Calculated properties

## SnTiS4 [Imma, orthorhombic], -1% strain applied along the [010] axis
PBE results
lattice parameter a: 6.982 Å
b lattice parameter: 7.361 Å
lattice constant c: 10.44 Å
density ρ: 3.652 g/cc
mean nearest-neighbour distance: 2.481 Å
d_min(Ti–first shell): 2.441 Å

## fcc Cu, +1.6% strain applied along the [111] axis
LDA results
lattice parameter a: 3.533 Å
density ρ: 9.576 g/cc
mean nearest-neighbour distance: 2.481 Å
d_min(Cu–first shell): 2.481 Å
d_max from Cu to its first coordination shell: 2.515 Å
⟨ε⊥⟩: -0.445 %
observed: unstrained Cu (fc cubic, Fm-3m): density 8.96 g/cm³ (293 K); unstrained Cu (fcc, Fm-3m): a = 3.615 Å

## TaNb7C4N4 [C2], +1.6% biaxial strain in the (001) plane
r²SCAN results
lattice parameter a: 8.423 Å
b lattice parameter: 10.57 Å
lattice constant c: 5.738 Å
density ρ: 8.519 g/cc
mean nearest-neighbour distance: 2.226 Å
d_min(Ta–first shell): 2.224 Å

## Al4Ni3Pt [Cmmm, orthorhombic]
PBEsol results
lattice parameter a: 5.860 Å
b lattice parameter: 11.65 Å
lattice constant c: 2.903 Å
density ρ: 8.027 g/cc
mean nearest-neighbour distance: 2.504 Å
d_min(Al–first shell): 2.485 Å

## MnCdTe2 [R3m], at 2 GPa
PBEsol results
remark: not the ground state
lattice parameter a: 4.464 Å
lattice constant c: 21.48 Å
density ρ: 5.678 g/cc
mean nearest-neighbour distance: 2.685 Å
d_min(Te–first shell): 2.646 Å
d_max from Te to its first coordination shell: 2.772 Å

## ordered Ba0.5Sr0.5HfO3 [P4/mmm, tetragonal], at a pressure of 2.5 GPa
PBE results
lattice parameter a: 4.158 Å
lattice constant c: 8.316 Å
density ρ: 7.829 g/cc
mean nearest-neighbour distance: 2.242 Å
d_min(O–first shell): 2.051 Å
d_max from O to its first coordination shell: 2.107 Å

## ZrPbO2Se [P4/mmm, tetragonal], at a pressure of 20 GPa
PBE results
remark: doubtful: the cells may differ in a second way, such as a distortion that only some of them made, so their differences needn't come from the stated change
lattice parameter a: 4.035 Å
lattice constant c: 5.039 Å
density ρ: 8.288 g/cc
mean nearest-neighbour distance: 2.288 Å
d_min(O–first shell): 2.014 Å
d_max from O to its first coordination shell: 2.030 Å

## rutile SnO2, -1.5% strain applied along the [001] axis
PBEsol results
lattice parameter a: 4.800 Å
lattice constant c: 3.168 Å
density ρ: 6.857 g/cc
mean nearest-neighbour distance: 2.061 Å
d_min(O–first shell): 2.061 Å
d_max from O to its first coordination shell: 2.075 Å
observed: unstrained SnO2 (rutile, P42/mnm): a = 4.734, c = 3.185 Å; unstrained SnO2 (tetragonal, P42/mnm): density 6.85 g/cm³ (298 K)

## double perovskite WZnSr2O6 [P21/c, monoclinic], (001) plane strained biaxially by -2%
LDA results
lattice parameter a: 5.450 Å
b lattice parameter: 5.437 Å
lattice constant c: 9.704 Å
density ρ: 7.268 g/cc
mean nearest-neighbour distance: 2.034 Å
d_min(O–first shell): 1.905 Å
observed: WZnSr2O6 (P21/c): a = 5.63, b = 5.606 Å (powder X-ray diffraction, on the paper's own axes)

## ordered AlP0.5As0.5 [R3m, rhombohedral], (0001) plane strained biaxially by -1.5%
PBEsol results
lattice parameter a: 3.882 Å
lattice constant c: 19.48 Å
density ρ: 3.132 g/cc
mean nearest-neighbour distance: 2.381 Å
d_min(P–first shell): 2.368 Å
d_max from P to its first coordination shell: 2.373 Å

## V4PrRbP4 [P4/mmm, tetragonal]
PBE results
lattice parameter a: 3.842 Å
lattice constant c: 13.15 Å

## CdSnO3 [R32], +0.8% biaxial strain in the (11-20) plane
PBEsol results
lattice parameter a: 5.603 Å
lattice constant c: 14.53 Å
density ρ: 7.097 g/cc
mean nearest-neighbour distance: 2.116 Å
d_min(Sn–first shell): 2.069 Å
d_max from Sn to its first coordination shell: 2.139 Å
observed: unstrained CdSnO3 (perovskite type, Pnma): density 7.615 g/cm³ (X-ray cell volume)

## ordered Sc0.5Al0.5N [P4/mmm, tetragonal], (001) plane strained biaxially by -1%
PBE results
lattice parameter a: 3.032 Å
lattice constant c: 4.383 Å
density ρ: 4.119 g/cc
mean nearest-neighbour distance: 2.144 Å
d_min(Sc–first shell): 2.144 Å
d_max from Sc to its first coordination shell: 2.192 Å

## SnGe4STe4 [R3m], +1.6% biaxial strain in the (0001) plane
rev-vdW-DF2 results
lattice parameter a: 4.259 Å
lattice constant c: 52.50 Å
density ρ: 5.750 g/cc
mean nearest-neighbour distance: 2.852 Å
d_min(Te–first shell): 2.869 Å
d_max from Te to its first coordination shell: 3.214 Å

## SnPtS4 [P2/m], -1.5% biaxial strain in the (001) plane
PBE+D3(BJ) results
lattice parameter a: 5.221 Å
b lattice parameter: 3.574 Å
lattice constant c: 6.293 Å
density ρ: 6.253 g/cc
mean nearest-neighbour distance: 2.424 Å
d_min(Sn–first shell): 2.552 Å

## GaInO3 [R-3, rhombohedral]
PBE results
lattice parameter a: 5.298 Å
lattice constant c: 14.30 Å
density ρ: 6.666 g/cc
mean nearest-neighbour distance: 2.010 Å